cubic AlLiPdTi (space group F-43m, no. 216), cell parameters taken from LiZrPdAl | sX-LDA | theoretical lowest direct bandgap 0.969 eV
tetragonal Cu<sub>2</sub>HgS<sub>4</sub>Si (space group I-42m, no. 121) | r2SCAN+SOC | theoretical lowest direct bandgap 0.661 eV
orthorhombic Al<sub>2</sub>AsIn<sub>2</sub>PSb<sub>2</sub> (space group Fmm2, no. 42), [100] axis strained uniaxially by +2% | HSEsol | theoretical lowest direct bandgap 1.027 eV | total energy per atom referenced to zero strain 2.955 meV/atom | uniaxial stress (tension positive) 1.724 GPa
BaSi2 (space group P4332), -1% biaxial strain in the (111) plane | HISS | theoretical lowest direct bandgap 0.493 eV | total energy per atom referenced to zero strain 2.372 meV/atom | half-trace of the in-plane stress tensor (compression negative) -1.545 GPa [observed: BaSi2 (Pnma): smallest direct gap 1.39 eV (film, 500 nm, 295 K, direct absorption edge from photocurrent spectrum)]